At the GW (G₀W₀@PBE) level, ordered AlP₀.₅As₀.₅ [No. 156] ((11-20) in-plane biaxial strain of +2.4%, no out-of-plane cell relaxation) shows a calculated E_gap of 2.15 eV.
According to DFT (PBEsol), CSnTi₂ MAX phase (uniaxially strained by -2% along [0001]) has a calculated E_gap of 0.00 eV.
According to DFT (LDA), B2 CuPd [No. 221] (uniaxial [110] strain of +2%, laterally clamped) has a calculated E_gap of 0.00 eV. Experimentally, unstrained CuPd (Pm-3m) has a band gap of 0 eV (metallic, no gap).
According to HSE06@PBE, c-BN (uniaxially strained by +1.5% along [110]) has a calculated E_gap of 5.65 eV. When unstrained BN (cubic, F-43m) is measured, the band gap is 6.4 eV.